Calculated properties

Crystal  Symmetry  Functional  Volume [Å³/atom]  experiment
KScO₂  R3̄m  PBEsol  13.5  -
CrSi2  P6422  SevenNet-0 (machine-learned potential)  11.9  volume 12.02 Å³/atom (diffraction)